{"formula": "SnFe3Si", "sg": "Cm, no. 8", "xc": "r²SCAN", "remark": "the magnetic order is undecided", "largest atomic magnetic moment [Bohr magnetons]": 2.83, "magnetization [T]": 1.11, "absolute DOS spin polarization at E_F [%]": 18, "magnetic energy difference ΔE = E_other − E_FM (lowest-energy other order) [meV per magnetic atom]": 0.0}
{"formula": "FeSbO4 (iron antimonate)", "sg": "P-421m, no. 113", "xc": "r2SCAN+U", "maximum spin polarization of the current over all directions [%]": 0.00, "maximal altermagnetic spin-splitting energy [eV]": 0.00, "mean altermagnetic band splitting [eV]": 0.000, "energy of the lowest non-altermagnetic order relative to the lowest altermagnetic order [meV per magnetic atom]": -1.0}
{"formula": "Mo2O5 (molybdenum pentoxide)", "sg": "P-1, no. 2", "xc": "a test of r2SCAN+U's magnetic order (no splitting calculated)", "remark": "not an altermagnet", "HSE06 mean altermagnetic band splitting [eV]": 0.000}
{"formula": "FeAlO3", "sg": "P2/c", "xc": "r2SCAN+U", "formation energy [eV atom⁻¹]": -2.5}
{"formula": "AlIBr2", "sg": "P3112, no. 151", "xc": "r²SCAN", "calculated band gap E_g [eV]": 1.8}
{"formula": "HfCrSn2", "sg": "Pbam", "xc": "r²SCAN", "magnetic moment per atom [μ_B/atom]": 0.0}
{"formula": "Ru2MnV", "sg": "Fm-3m, no. 225", "xc": "r²SCAN", "compression modulus [GPa]": 239}
{"formula": "Al6Fe3MoSi2", "sg": "C222, no. 21", "xc": "r²SCAN", "shear modulus G [GPa]": 98.8, "tensile modulus [GPa]": 240}
{"formula": "rhombohedral K2Sn2O3", "sg": "R-3m", "xc": "r²SCAN", "compression modulus [GPa]": 33}
{"formula": "Fe4TiZr", "sg": "F-43m, no. 216", "xc": "r²SCAN", "compression modulus [GPa]": 142}
{"formula": "NiCr3Zr2", "sg": "Cmcm, no. 63", "case": "double counting: fixed, bands: r2scan, kelvin: 600", "xc": "r2SCAN+DMFT at 600 K with a fixed double counting, paramagnetic", "PM-state E_gap (DMFT) [eV]": 0.0, "DFT+DMFT mass enhancement factor": 1.44, "linear specific-heat coefficient γ (DMFT, per f.u.) [mJ/(mol K²)]": 21.5, "largest long-time local moment (z component, paramagnetic DMFT) [Bohr magnetons]": 0.65, "largest instantaneous local magnetic moment along one axis from DMFT [Bohr magnetons]": 2.19}
{"formula": "AlAu", "sg": "C2/m, no. 12", "xc": "r²SCAN", "filled d-band upper edge position [eV]": -4.14}
{"formula": "V2TiO4", "sg": "P2/m, no. 10", "xc": "r2SCAN+U", "shear modulus G [GPa]": 92, "tensile modulus [GPa]": 226}
{"formula": "Ru5Co2", "sg": "Cmc21, no. 36", "xc": "r²SCAN", "cell volume per atom [Å^3/atom]": 13}
{"formula": "InSb (indium antimonide)", "sg": "Pa-3, no. 205", "xc": "r2SCAN+rVV10", "shear modulus G [GPa]": 24, "tensile modulus [GPa]": 61, "measured": "InSb (F-43m): shear modulus = 22.1 GPa (isotropic average of measured elastic constants); InSb (zincblende, F-43m): Young's modulus = 61.9 GPa (isotropic polycrystal average)"}
{"formula": "Sc3InSe4", "sg": "Cmmm", "xc": "r2SCAN+rVV10", "formation energy [eV atom⁻¹]": -1.5}